Simulation summary

With r2SCAN, we obtain for Al₂UO₆ [C2/m] an electron effective mass along the b axis of 2.7 mₑ and an electron mass in a direction 19° away from the perpendicular to the b–c plane of 45 mₑ. With r2SCAN, we obtain for Ca₃Gd₄O₉ [R3] a dE_g/dP of 18.1 meV/GPa, a calculated slope of Eg versus the natural logarithm of volume of -2.13 eV, a calculated derivative of the smallest direct gap with respect to ln V of -2.13 eV, a logarithmic derivative of the magnetic moment with respect to volume of 0.02 and a B of 118 GPa. Calculations on K₄V₂O₃(SO₄)₄ [P1̄] with HSE06 yield a calculated band gap of 3.44 eV. Calculations on Bi2NiMnO6 [R3] with r2SCAN+U yield a density-of-states mass of conduction electrons of 0.88 mₑ, a NC (300 K) of 2.1e+19 cm⁻³, an energy separation to the next conduction band of the same spin of 1.32 eV, a ΔE from CBM to opposite-spin CBM of 1.41 eV, a mh* of 2.9 mₑ and a m*_DOS,h of 4.9 mₑ. With r2SCAN, we obtain for Ti₃NSe [Cmcm] an occupation n_3d per Ti atom of 2.9, an occupied Ti 3d band centre relative to EF of -2.35 eV, an occupation n_2p per N atom of 4.2, an occupied N 2p band centre relative to EF of -5.44 eV, an occupation n_4p per Se atom of 4.5 and an occupied Se 4p band centre relative to EF of -6.03 eV. With r2SCAN+rVV10, we obtain for C7H12Cl3NO4S [P-1] a me* at 2° from a of 1.5 mₑ and a conduction-band effective mass at 4° from the c axis of 5.1 mₑ. With HSE06, we obtain for Sr₂ScZrO₆ [P2₁/c] a calculated minimum vertical gap between the valence and conduction bands of 0.11 eV. Calculations on VP4O12 [Pbcn] with r2SCAN+U yield a ΔEf of -2.35 eV atom⁻¹. With r2SCAN, we obtain for PdAg4Au4 [I4/mmm] an occupation n_4d per Pd atom of 9.5, an occupied Pd 4d band centre relative to EF of -2.17 eV, an occupation n_4d per Ag atom of 9.9, an occupied Ag 4d band centre relative to EF of -4.56 eV, an occupation n_5d per Au atom of 9.8 and an occupied Au 5d band centre relative to EF of -4.21 eV. In the lab, AmCl3 (P63/m) shows a density of 5.78 g/cm³ (hexagonal, 293 K) and a formation enthalpy of -978 kJ/mol (solution calorimetry). Calculations on AmCl₃ [P6₃/m] with r2SCAN yield a distance to the convex hull of 0.0 meV atom⁻¹, a cohesive energy per atom of 3.86 eV atom⁻¹, a mass density of 5.73 g cm⁻³ and a formation energy with SOC of -2.350 eV atom⁻¹. With r2SCAN+rVV10, we obtain for RbInI₄ [R3c] a density-of-states mass of conduction electrons of 0.89 mₑ, a NC (300 K) of 2.1e+19 cm⁻³, an energy separation between the two lowest conduction bands of 0.06 eV, a mh* of 4.1 mₑ, a m*_DOS,h of 4.4 mₑ and a Nv at 300 K of 2.3e+20 cm⁻³. With r2SCAN+rVV10, we obtain for NaAgSn2Cl6 [R3] a me* (∥ ab) of 1.3 mₑ and an electron effective mass along c of 1.4 mₑ. Calculations on Na₃Ce₂ScSe₆ [C2/m] with r2SCAN+rVV10 yield a distance to the convex hull of 20 meV atom⁻¹, a cohesive energy per atom of 4.60 eV atom⁻¹ and a mass density of 4.65 g cm⁻³. With r2SCAN shifted to the HSE06 gap, we obtain for monoclinic Li₃BN₂ a long-wavelength limit of the optical refractive index n∞ of 1.89, a high-frequency relative permittivity of 3.59, a real refractive index (589 nm) of 1.94, an optical anisotropy Δn in the long-wavelength limit of 0.198, a birefringence at 589 nm of 0.216 and a Vd of 30. Calculations on Sr₅Ag₂Zn [I4/mcm] with r2SCAN yield a single-crystal elastic constant C11 of 37.6 GPa, a single-crystal elastic constant C12 of 15.9 GPa, a single-crystal elastic constant C13 of 17.3 GPa, a single-crystal elastic constant C33 of 31.4 GPa, a single-crystal elastic constant C44 of 12.7 GPa and a single-crystal elastic constant C66 of 13.4 GPa. With r2SCAN+rVV10, we obtain for C₁₆H₁₇ClO₂Sn [Cc] a bulk modulus of 11 GPa. Calculations on GdRu₂P₂ [I4/mmm] with r2SCAN yield a L* of 74, a CIELAB a* (+ red, − green) of 1, a b* coordinate in CIELAB colour space of 3 and a chroma (C*ab) of 3. With r2SCAN, we obtain for Sr₃In₂Ge [Cmcm] an ωp of 2.47 eV, an rms band velocity at the Fermi level of 4.39 ×10⁵ m/s, a product of resistivity and mean free path of 37.5 ×10⁻¹⁶ Ω m², a smallest principal plasma frequency of 0.97 eV, a highest plasma frequency ωp in any direction of 3.95 eV and a ρ0λ along the best axis of 15.1 ×10⁻¹⁶ Ω m². Calculations on Cs₂Rb₂BeSb₂ [R3̄m] with r2SCAN+rVV10 yield an occupation n_5p per Cs atom of 6.0, a mean energy of the filled cesium 5p states measured from the valence band edge of -9.39 eV, an occupation n_4p per Rb atom of 6.0, a mean energy of the filled rubidium 4p states measured from the valence band edge of -11.86 eV, an occupation n_5s per Sb atom of 1.6 and a mean energy of the filled antimony 5s states measured from the valence band edge of -7.70 eV. Calculations on Ba₃MgIr₂O₉ [P6₃/mmc] with r2SCAN yield a Ba-5d N(EF) per eV per Ba atom of 0.030, an Ir-5d N(EF) per eV per Ir atom of 0.66 and an O-2p N(EF) per eV per O atom of 0.14. Calculations on Tl2WO4 [P-3m1] with r2SCAN yield a mean Bader charge on thallium atoms of 0.82 e, a mean Bader charge on tungsten atoms of 2.88 e and a mean Bader charge on oxygen atoms of -1.13 e. With r2SCAN+U, we obtain for MnAl₂TeO₈ [Cmmm] a mean Bader charge on manganese atoms of 2.07 e, a mean Bader charge on aluminum atoms of 2.60 e, a mean Bader charge on tellurium atoms of 3.51 e and a mean Bader charge on oxygen atoms of -1.35 e. With r2SCAN, we obtain for KCuPuS3 [Cmcm] a nearest-neighbour Cu–S distance of 2.28 Å, a nearest-neighbour Pu–S distance of 2.70 Å and a nearest-neighbour K–S distance of 3.22 Å. With r2SCAN+rVV10, we obtain for C7H5NO5Pb [P21/c] a B/G of 3.27, a longitudinal wave velocity of 3.63 km s⁻¹, a S-wave velocity VS of 1.69 km s⁻¹, an average sound velocity of 1.90 km s⁻¹, a T_Debye of 261 K and a minimum phonon thermal conductivity of 0.83 W m⁻¹ K⁻¹.